Simulation summary

Li4SiGeS6 (No. 8), +3% (001) biaxial strain; DFT-HSE06; unit-cell edge length a 6.936 Å; b-axis length 11.79 Å; c-axis length 6.661 Å; mass density 2.168 g cm⁻³; mean distance to the closest neighbouring atom 2.226 Å; shortest S nearest-neighbour distance 2.077 Å
Pt2Al (Pmma), -1.5% biaxial strain in the (001) plane; DFT-r2SCAN; unit-cell edge length a 16.13 Å; b-axis length 3.865 Å; c-axis length 5.540 Å; mass density 16.05 g cm⁻³; mean distance to the closest neighbouring atom 2.580 Å; shortest Al nearest-neighbour distance 2.502 Å [observed: Pt2Al (Pmma): a = 16.297, b = 3.921, c = 5.439 Å (on the paper's own axes)]
monoclinic Cu2SiS3 (Cc); DFT-HSE06; unit-cell edge length a 6.350 Å; b-axis length 11.23 Å; c-axis length 6.300 Å; mass density 3.903 g cm⁻³; mean distance to the closest neighbouring atom 2.178 Å; lattice angle β of the conventional cell 107.8 deg [observed: a = 5.29, c = 10.156 Å (low-temperature form, 298 K, on the paper's own axes), density = 3.63 g/cm³ (low-temperature)]
Sn5SiGe6 (P3m1), -1% biaxial strain in the (0001) plane; DFT-r2SCAN; unit-cell edge length a 4.224 Å; c-axis length 21.02 Å; mass density 5.404 g cm⁻³; mean distance to the closest neighbouring atom 2.545 Å; shortest Si nearest-neighbour distance 2.538 Å; largest Si–ligand distance in the first coordination shell 2.607 Å
CaFe2B2 (No. 139), at 2 GPa; DFT-r2SCAN; unit-cell edge length a 3.629 Å; c-axis length 9.758 Å; mass density 4.481 g cm⁻³; mean distance to the closest neighbouring atom 2.177 Å; ⟨dNN⟩ (B site, 4-fold coordination) 1.962 Å
AuIF6 (No. 71); DFT-PBEsol; unit-cell edge length a 6.179 Å; b-axis length 6.200 Å; c-axis length 8.805 Å; mass density 4.311 g cm⁻³; d_min(Au–any atom) 2.356 Å
GdYP2 (No. 166), +2.4% (0001) biaxial strain; DFT-PBEsol; unit-cell edge length a 4.075 Å; c-axis length 19.12 Å; mass density 5.582 g cm⁻³; mean distance to the closest neighbouring atom 2.839 Å; shortest P nearest-neighbour distance 2.837 Å; largest P–ligand distance in the first coordination shell 2.846 Å
MgCd3S3Se (No. 47); DFT-HSE06; unit-cell edge length a 3.862 Å; b-axis length 5.461 Å; c-axis length 7.728 Å; mass density 5.468 g cm⁻³; mean distance to the closest neighbouring atom 2.703 Å